Calculated properties

Pb<sub>2</sub>HgO<sub>2</sub>I<sub>2</sub> (C2/m)
functional: r²SCAN
atomic volume: 26.7 Å^3/atom

Mo<sub>2</sub>Ru<sub>6</sub>H<sub>3</sub> (P-3m1)
functional: PBE
atomic volume: 10.9 Å^3/atom

RbOH·2H2O (P4mm)
functional: PBEsol
atomic volume: 9.8 Å^3/atom

ordered Rb<sub>0.5</sub>Na<sub>0.5</sub>ZnP (P-3m1)
functional: LAK
atomic volume: 23.4 Å^3/atom

CaBeO2 (P3121)
functional: r²SCAN
atomic volume: 10.5 Å^3/atom

PaAg2 (R-3m)
functional: optB86b-vdW
atomic volume: 20.4 Å^3/atom

MoRe3Co2P3 (Amm2), no spin
functional: r²SCAN
atomic volume: 12.5 Å^3/atom

Ni<sub>2</sub>Mn<sub>3</sub>V<sub>3</sub>O<sub>12</sub> (P1)
functional: r²SCAN+rVV10
atomic volume: 9.8 Å^3/atom

Rb<sub>3</sub>CuCl<sub>5</sub> (P-1)
functional: r²SCAN+rVV10
atomic volume: 27.4 Å^3/atom

Os<sub>2</sub>HfAl (Fm-3m)
functional: r²SCAN
atomic volume: 15.4 Å^3/atom

Na<sub>2</sub>NiGaF<sub>7</sub> (Imma)
functional: r²SCAN+U
atomic volume: 12.2 Å^3/atom

Cu<sub>2</sub>Sb (P4/nmm)
functional: PBE
atomic volume: 16.6 Å^3/atom
experiment: volume 16.28 Å³/atom (diffraction)

GdBi<sub>2</sub> (P4/nmm)
functional: r²SCAN
atomic volume: 31.0 Å^3/atom

Pd(NO<sub>3</sub>)<sub>2</sub> (P2<sub>1</sub>/c)
functional: r²SCAN+rVV10
atomic volume: 11.7 Å^3/atom

Na<sub>2</sub>BiF<sub>6</sub> (P4<sub>2</sub>/mnm)
functional: r²SCAN
atomic volume: 15.5 Å^3/atom

GdAu2 (Fddd)
functional: r²SCAN
atomic volume: 21.9 Å^3/atom